Calculated properties

Crystal; Symmetry; System; Method; Result; expt.
hexagonal boron nitride; -; +2.4% shear strain between [11-20] and [0001]; GFN1-xTB (tight binding); calculated smallest direct gap 3.982 eV; BN (hexagonal (layered), P63/mmc): smallest direct gap = 6.42 eV (film, 300 K, photocurrent excitation spectroscopy)
RbK2LaCl6; R3; +1.5% uniaxial strain along [0001]; HSE06; calculated smallest direct gap 6.688 eV; -
SnGeO4; I-4m2; +2% biaxial strain in the (001) plane, other dimensions held; r2SCAN0; calculated smallest direct gap 4.538 eV; -
α-germanium telluride; R3m; -1% uniaxial strain along [1-100]; MN12-SX; calculated smallest direct gap 1.718 eV; -
Na2RhO2F; P-3m1; -; HSE06; calculated smallest direct gap 3.615 eV; -
MgCdO2; R-3m; -; PBEsol; calculated smallest direct gap 1.808 eV; -
YInN2; I41/amd; on the lattice of ScInN2; TASK; calculated smallest direct gap 2.936 eV; -
Sr4MgO5; I4/mmm; -; r2SCAN0+SOC; calculated smallest direct gap 5.709 eV; -
wurtzite CdTe; P63mc; -; LDA; calculated smallest direct gap 0.637 eV; CdTe (P63mc): band gap = 1.47 eV (film, UV-Vis absorption)
BaYCuSe3; Cmcm; -1% biaxial strain in the (001) plane; LDA+U; calculated smallest direct gap 1.261 eV; -
Cs2SiCl5Br; I4mm; on the lattice of Cs2GeCl5Br; HSE06; calculated smallest direct gap 4.156 eV; -
PbMg4SeTe4; I4/mmm; at 4 GPa; PBEsol0; calculated smallest direct gap 1.948 eV; -
fergusonite lanthanum niobate; -; -; HSE06; calculated smallest direct gap 5.433 eV; band gap = 4.35 eV (monoclinic fergusonite, powder, UV-vis diffuse reflectance)
Cs2TaOCl5; I4mm; -; r2SCAN; calculated smallest direct gap 3.204 eV; -
HfSn3S8; R-3m; on the lattice of TiSn3S8; DD-r2SCANH; calculated smallest direct gap 1.841 eV; -
BaMg2O3; Immm; +0.8% biaxial strain in the (100) plane; HSE06; calculated smallest direct gap 4.890 eV; -
SrAg2PbCl6; R-3; at 1.5 GPa; PBEsol; calculated smallest direct gap 3.341 eV; -
Mg2BrI3; Pm; +1.5% uniaxial strain along [010]; HSE06+D3; "calculated smallest direct gap 4.519 eV; energy relative to the unstrained cell 0.965 meV/atom; uniaxial stress, positive in tension 0.613 GPa"; -
Tl4Au4Se2TeS; Imm2; -; PBEsol; calculated smallest direct gap 0.521 eV; -
Y2ScInN4; Cmmm; at 5 GPa; DD-RSH-CAM; calculated smallest direct gap 1.907 eV; -
In2Al2N3P; C2; -; WC; calculated smallest direct gap 0.458 eV; -
SrSnS2; R-3m; on the lattice of SrPbS2; GLLB-SC; calculated smallest direct gap 2.515 eV; -
Na2AgF3; Immm; -; HISS+SOC; calculated smallest direct gap 5.150 eV; -
NaMgTeI; P3m1; -; TPSS; calculated smallest direct gap 2.856 eV; -